DFT results

| formula | symmetry | system | functional | average volume per atom [A^3/atom] | observed |
|---|---|---|---|---|---|
| SnMn₄Se₈ | #166 | FM spin arrangement | GGA-PBEsol | 22 | - |
| lithium aluminum telluride | #122 | - | MACE-MPA-0+D3(BJ) (machine-learned potential) | 29 | - |
| C₅H₇N₃O₃ | #14 | P = 6 GPa | SevenNet-0+D3(BJ) (machine-learned potential) | 7 | C5H7N3O3 (P21/c) at ambient pressure: volume 9.42 Å³/atom (90 K, diffraction) |
| Pt₃ZrSSe₇ | #8 | - | r²SCAN+rVV10 | 22 | - |
| Mo₈Nb₂Ta | #12 | (001) plane strained biaxially by +2% | r²SCAN | 17 | - |
| Ta2B | I4/mcm | - | PET-OMAD-S (machine-learned potential) | 13 | volume 13.56 Å³/atom (diffraction) |
| ordered CuBS₁.₅Se₀.₅ | #7 | - | PET-OMAD-S (machine-learned potential) | 14 | - |
| MoPbF₆ | #166 | - | GGA-PBEsol | 14 | - |
| FeSn2 | Fmmm | - | SevenNet-0 (machine-learned potential) | 19 | FeSn2 (I4/mcm): volume 18.97 Å³/atom (diffraction) |
| Ni₂PtFeMn₂ | #99 | - | MACE-MPA-0 (machine-learned potential) | 13 | - |
| Na4TeO5 | I4 | +1% biaxial strain in the (110) plane | GGA-PBEsol | 13 | unstrained Na4TeO5 (P-1): volume 11.88 Å³/atom (diffraction) |
| AsCl5 | P21/c | - | rVV10 | 26 | - |
| Rb2PbSb2 | Ibam | - | r²SCAN | 45 | - |
| LiZn2GaO4 | I-42m | - | r²SCAN | 11 | - |
| α-tungsten monoboride | - | (110) plane strained biaxially by +0.5% | GGA-PBEsol | 10 | unstrained WB (I41/amd): volume 10.27 Å³/atom (diffraction) |
| La₄SbSe₂S | #69 | - | r²SCAN | 29 | - |